Calculated properties

CaWO3 (Imma) by r2SCAN meta-GGA → formation enthalpy -2.52 eV atom⁻¹
Ca2IrO4 (I4/mmm) by r2SCAN meta-GGA → a-axis lattice constant 3.874 Å, cell length c 12.02 Å, D_calc 6.193 g/cm³, mean NN distance 2.043 Å
Hg2Cd4S3Se3 (P3m1), at 2 GPa by SCAN0 → calculated lowest direct bandgap 1.800 eV
K3SeO4F (I4/mcm), shear strain of +0.75% between the [100] and [001] directions by r2SCAN meta-GGA → mean NN distance 2.121 Å, shortest Se–neighbor distance in the first coordination shell 1.654 Å, longest Se bond length in the first coordination shell 1.655 Å
Au2CuSn4 (R-3m) by r2SCAN meta-GGA → mean atomic volume 22.7 Å3/atom
SnGe3Te4 (Pmmm), at 1 GPa by DFT (PBEsol) → calculated energy gap 0.00 eV
LuHfNO2 (Imma) by DFT (PBEsol) → mean atomic volume 12.5 Å3/atom
WPt5Pd2 (Fmmm) by EAM (force field) → mean atomic volume 15.3 Å3/atom
Ge2Si3 (Imma), -1% biaxial strain in the (010) plane by Tersoff (force field) → mean atomic volume 20.7 Å3/atom
Nb4Ag (I4/m) by r2SCAN meta-GGA → incompressibility 158 GPa
CoAl6Ge2 (P-6) by MACE-MPA-0 (machine-learned potential) (remark: doubtful: a label or description may not fit the structure that was computed) → relative energy taking the P-62m atomic ordering with 50% unlike-species pairs as zero 78.52 meV atom⁻¹
caesium tribromide (R-3m) by PET-OMat-S (machine-learned potential) → formation enthalpy -1.13 eV atom⁻¹ [measured: CsBr3 (Pnma): formation enthalpy = -432.6 kJ/mol, or -1.121 eV/atom (298.15 K, National Bureau of Standards evaluation of measurements)]